crystal  space group  system  expt.  theory  remark  result
aqueous cleavage of the Si-N bond of Si(NHSiH3)2(OH)-NHSiH3 (a cluster model of silicon nitride) by water (helped by NH4⁺)  -  extra explicit waters: 3, etchant: 1 M, mechanism: associative  -  r2SCAN-D4/SMD//B3LYP-D4  this method missed its lab check; the change with temperature is unreliable; ωB97M-V's Si-N barriers are far below those from measured etch rates  log10(k_Eyring/s⁻¹) per bond at 80 °C with 1 mol/L etchant -1.5
gas-phase DEA reaction GeBr2I2 + e⁻ → GeBrI2⁻ + Br  -  -  -  PBE0-D3(BJ)//ωB97X-D3(BJ)  not checked against measurements  thermochemical onset at 0 K -0.76 eV
lone aluminum (Al) atom on free-standing pristine monolayer 1H-WSe2, lattice stretched 2% in both in-plane directions  -  -  -  rev-vdW-DF2 on r2SCAN+rVV10 geometries  not checked against measurements; the saddle is unconfirmed  permeation barrier across the sheet, referenced to the landing site 1.87 eV
the gas-phase protolysis ScBr3 + HCl → ScBr2Cl + HBr  -  -  -  collision-limit rate theory on ωB97M-V//ωB97X-D3(BJ)  this method missed its lab check on rates; no saddle was found, and the real rate may be far lower  log10 P_rxn per collision (upper limit, 100 °C, high-P limit) -0.1; log10 P_rxn per collision (upper limit, 200 °C, high-P limit) -0.1; log10 P_rxn per collision (upper limit, 300 °C, high-P limit) -0.1; log10 P_rxn per collision (upper limit, 400 °C, high-P limit) -0.1
surface reaction CHCHCCH_ads → CHCCHC_ads + H_ads on single-crystal Ru(10-15)  -  -  -  rev-vdW-DF2  this method missed its lab check  activation barrier relative to the adsorbed reactant 0.35 eV
bare Pt(111)  -  full inhibitor layer of butylphosphonic acid (bound by BuPO3H2 → PC4H10O3* + ½ H2), 1.67 nm² cell, 4.8 molecules per nm²  -  RPBE//r2SCAN+rVV10  r2SCAN+rVV10 missed its lab check on layers' densities and losses; the full layer is bonded otherwise than a lone molecule  average reaction energy per molecule 0.64 eV; reaction energy of putting back the most weakly held molecule 1.42 eV
I atom transfer from adsorbed CoI2 to the Si-terminated CoSi2(111) surface, leaving CoI*  -  -  -  harmonic transition-state theory on optB88-vdW//rev-vdW-DF2  the same calculation in rev-vdW-DF2 missed its lab check on barriers  log10 of the forward rate coefficient in s⁻¹ at 200 °C 9.0; log10 of the forward rate coefficient in s⁻¹ at 300 °C 9.6; log10 of the forward rate coefficient in s⁻¹ at 400 °C 10.0; log10 of the backward rate constant in site⁻¹ s⁻¹ at 300 °C and unit coverages 9.0
β-Si3N4  -  point defect P_N, charge 0, on the N site with 3 Si at 1.73 to 1.74 Å, atom: Si with 3 N at 1.72 to 1.74 Å and 1 P at 2.10 Å, 2.1 Å from the defect  -  HSE06 ΔSCF on r2SCAN geometries  such values missed their lab check; the frozen core may make Si's shifts 10 to 20% too large  E_B(Si 2p) − E_B(Si 2p, perfect crystal) -0.67 eV
GaMe3 adsorbed on bare hexagonal La2O3(0001)  -  molecular adsorption, coverage 0.83 nm⁻²  -  r2SCAN+rVV10  -  shortest bond from adsorbate C to surface La 3.08 angstrom; shortest bond from adsorbate Ga to surface O 1.97 angstrom; largest Ga-C bond length change upon adsorption 0.044 angstrom
CrB-type VB  Cmcm  cell edges c, a, b in order of increasing length  a = 3.059, b = 8.046, c = 2.971 Å (polycrystal, X-ray diffraction, on the paper's own axes)  r²SCAN  -  unit-cell parameter a 3.030 angstrom; unit-cell parameter b 8.003 angstrom; lattice parameter c 2.957 angstrom
gas-phase dissociative ionization e⁻ + ZrCl2(OMe)2 → ZrCl2(OMe) + OCH3⁺ (rearranged) + 2 e⁻  -  -  -  PBE0-D3(BJ)//ωB97X-D3(BJ)  not checked against measurements  thermochemical onset at 0 K 12.12 eV
Si(001)-(2×1)-H surface with the in-plane lattice strained +3.0% from its unstrained value  -  reaction H* + H* → H2(g) (recombinative desorption) with one atom from each of two neighbouring top atoms that aren't dimerised (SiH-H and SiH-H), surface supercell of 2.51 nm²  -  r2SCAN+rVV10  -  R(H-H) in the transition-state geometry, new bond 0.77 angstrom; R(Si-H) in the transition-state geometry, shorter of the two bonds broken 2.50 angstrom; TS bond length of the longer of the two Si–H bonds that are cleaved 2.50 angstrom; lower bound on the imaginary frequency of the transition state 433 cm⁻¹
bare TiN(100)  -  reaction Ru(dmbd)(CO)3 → Ru(dmbd)(CO)2* + CO* (Ru(dmbd)(CO)3 = tricarbonyl(2,3-dimethylbutadiene)ruthenium) at a full inhibitor layer of acetylacetone (enol) (bound by Hacac → C5H7O2* + ½ H2; 3.4 per nm²), 1.78 nm² cell, gas at 10 Pa  -  transition-state theory on r2SCAN+rVV10  not checked against measurements; from a constrained structure, not a true saddle; its electronic state is in doubt; the final products' energy is unknown; with estimated vibrations  log10 of the net rate per site in s⁻¹ at 150 °C, ignoring competing reactions -40.9; log10 of the net rate per site in s⁻¹ at 250 °C, ignoring competing reactions -33.6; log10 of the net rate per site in s⁻¹ at 350 °C, ignoring competing reactions -28.7
the aqueous cleavage of the In-N bond of In(OH)2(H2O)-NHIn(OH)2(H2O) (a cluster model of InN) by H3PO4  -  3 further explicit waters, etchant at 1 mol/L, an alternative to the lowest path found, a path on which the metal first binds the new group  -  LC-ωPBE-D3(BJ)/SMD//B3LYP-D4  this method missed its lab check; the metal has fewer neighbors than in many solids, so may react far more easily than its film; the metal may hold too few waters; ωB97M-V's barriers on metals are below measured ones; forms with a further bridge, which can be much lower, were left out  Gibbs free energy of activation ΔG‡ at 25 °C for the greatest climb from the reactants or any previously reached minimum 90.2 kJ/mol
AlN glass  -  one N2 molecule, deepest energy well in a single cell, centered 1.93 Å from the closest atom of the undisturbed matrix, with a closest contact of 2.11 Å between N and Al  -  r2SCAN on r2SCAN+rVV10 geometries  not checked against measurements; a learned potential made the glass; bonds of the glass change; for the intact gas, which may also react with the glass; the gas is partly an ion, which semilocal DFT favours  E(host + dissolved gas) − E(host) − E(free gas) 2.12 eV
HBr/a-SiO2 with 4.1 surface OH groups per nm²  -  molecular adsorption, coverage 0.69 nm⁻²  -  RPA@PBEsol//r2SCAN+rVV10  not checked against measurements; one small patch, and a learned potential made the glass; the surface is metastable, as it has a lower form  adsorption energy (negative if bound) -0.26 eV
decomposition of adsorbed Al(N(CH3)2)F2 to surface-bound Al(N(CH3)2)F and one F adatom on the Al-terminated (110) surface of Al3Ti  -  -  -  r2SCAN+rVV10//rev-vdW-DF2  the same calculation in rev-vdW-DF2 missed its lab check  activation barrier relative to the adsorbed reactant 0.73 eV; apparent activation energy relative to the gas-phase reactant -2.02 eV
Ta_5 cluster adsorbed on Ir(111)  -  unreacted with the surface  -  r2SCAN+rVV10  this method missed its lab check; the program warned about an electronic state  energy of the heaped or upright form less the flat-lying form 1.09 eV
diamond-cubic Ge  Fd-3m  Ta migration by the interstitial mechanism, path: the lowest for long-range travel, charge +2  -  HSE  the same calculation in r2SCAN missed its lab check  volume of migration, defined as +∂E_m/∂p 14.9 Å3; strain derivative of the migration barrier for biaxial strain in the (001) plane (tensile positive) -88 meV/%; minimum strain derivative of the migration barrier over orientations, uniaxial stress along [110] (tensile strain positive) -51 meV/%; maximum strain derivative of the migration barrier over orientations, uniaxial stress along [110] (tensile strain positive) -35 meV/%
carbon–silicon neutral-atom pair in isolation  -  lowest-energy electronic solution found, head-on encounter, energy as E_CM  -  scalar-relativistic CCSD(T)  not checked against measurements  closest-approach distance at 30 eV 0.932 angstrom; closest-approach distance at 100 eV 0.668 angstrom; closest-approach distance at 300 eV 0.4647 angstrom; closest-approach distance at 1000 eV 0.2887 angstrom; closest-approach distance at 3000 eV 0.1603 angstrom
InGaZnO4 in the amorphous phase  -  O atom (bonded to 1 In, 1 Ga and 2 Zn; 3.50 Å from the defect) at interstitial H (charge -1; as a hydroxyl; nearest metals Ga at 2.4 Å, Ga at 2.5 Å, Zn at 2.8 Å, Ga at 2.9 Å and Ga at 3.1 Å)  -  HSE06 on r2SCAN geometries  such values missed their lab check; a learned potential made the glass; metals trap two of the electrons, and in HSE06 such forms are almost never as stable as charge +1  ¹⁷O QCC (C_Q) -3.03 MHz
amorphous Si40C44H60 (SiC:H, [H] = 42 at.%)  -  reaction Si-H + H2 → Si-H + H2 of one molecule with one Si-H bond, one representative bond, length 1.5 Å, reacting Si center with 1 H and 3 C neighbors, departing H with 1 Si  -  r2SCAN+rVV10  not checked against measurements; the glass is a bond-switching model  ΔE(free molecule + empty glass → pre-reaction complex) 0.47 eV
a-Al2O3 (7.2 OH/nm²)  -  reaction HBpin → B(pin)* + H* (HBpin = pinacolborane), supercell area of 1.11 nm²  -  optB88-vdW//r2SCAN+rVV10  r2SCAN+rVV10 missed its lab check on barriers; one patch of a glass that a learned potential made; the slab has a lower form  TS energy relative to separated reactants -0.57 eV
TaSi2  P6222  solute W atoms, rich limits from the elemental reference phases or the onset of spontaneous vacancy formation, neglecting secondary compound phases  -  optB86b-vdW on r2SCAN geometries  not checked against measurements  Ta-rich equilibrium activation enthalpy of interstitial diffusion, with its most stable site as the zero of energy 5.88 eV; Si-rich equilibrium activation enthalpy of interstitial diffusion, with its most stable site as the zero of energy 7.24 eV